Crystal, Symmetry, System, experiment, Functional, Remark, Highest zone-center phonon frequency [cm⁻¹]
TaMoC2, P4/mmm, -, -, AM05, without LO-TO splitting, 615
Hf4CdAlC2, P-6m2, -, -, MACE-MPA-0 (machine-learned potential), without LO-TO splitting, 450
Ga2AlAs2Sb, P3m1, "+1.5% [11-20] uniaxial strain, lateral dimensions fixed", -, GGA-PBEsol, without LO-TO splitting, 325
TaVW2, Pmmm, -, -, GGA-PBEsol, without LO-TO splitting, 290
TiNbRu4Al2, R-3m, -, -, GGA-PBE, without LO-TO splitting, 310
Ga6NAs5, P3m1, -, -, GFN1-xTB (tight binding), without LO-TO splitting, 436
SnHfSi2O8, P3m1, -, -, MACE-MPA-0+D3(BJ) (machine-learned potential), without LO-TO splitting, 1097
Ga3AlAs4, P3m1, [0001] axis strained uniaxially by +1.2%, -, GFN1-xTB (tight binding), without LO-TO splitting, 320
Al3As2Sb, Imm2, -, -, GGA-PBE, without LO-TO splitting, 341
SnMoS4, P-6m2, -, -, rev-vdW-DF2, without LO-TO splitting, 419
1T-platinum diselenide, P-3m1, "ε_biax = +3% in the (0001) plane, all other strains zero", -, PBE+D3(BJ), without LO-TO splitting, 207
SrTl, Pm-3m, -1.2% biaxial strain parallel to (001), -, GGA-PBE, without LO-TO splitting, 89
Fe2CoPd, P4/mmm, -4.5% biaxial strain parallel to (001), -, PET-OMat-S (machine-learned potential), without LO-TO splitting, 246
KLiTa2O6, R32, -, -, GGA-PBEsol, without LO-TO splitting, 931
ZrSnO4, Cmmm, -1% biaxial strain parallel to (010), -, MACE-MPA-0 (machine-learned potential), without LO-TO splitting, 728
galena (lead(II) sulfide), -, -, highest zone-centre phonon 65 cm⁻¹ (at 300 K), PET-MAD-S 1.6 (machine-learned potential), without LO-TO splitting, 72
SiGe, P-3m1, in the SiSn lattice, "Si0.5Ge0.5 (diamond-type random alloy, Fd-3m): highest zone-centre phonon 490 cm⁻¹ (film, 300 K, Raman scattering)", GFN1-xTB (tight binding), without LO-TO splitting, 337
beta-lithium aluminide, Fd-3m, [001] axis strained uniaxially by +3%, -, GGA-PBE, without LO-TO splitting, 357
low quartz (silicon dioxide), -, -, "highest zone-centre phonon 1157 cm⁻¹ (1.5 K, infrared reflectivity fit)", GGA-PBE, without LO-TO splitting, 1130
Zn2InVAs4, I-4, -, -, PET-OMAD-S (machine-learned potential), without LO-TO splitting, 327
NbMoS4, P-6m2, +3% biaxial strain in the (0001) plane, -, r²SCAN+D3(BJ)-ATM, without LO-TO splitting, 430
PdAuSn8, C222, -, -, PET-OMAD-S (machine-learned potential), without LO-TO splitting, 157
TiNbAl2, P4/mmm, -, -, PET-OMat-S (machine-learned potential), without LO-TO splitting, 299
Zr2Fe4SnC, P4/mmm, -, -, GGA-PBEsol, without LO-TO splitting, 298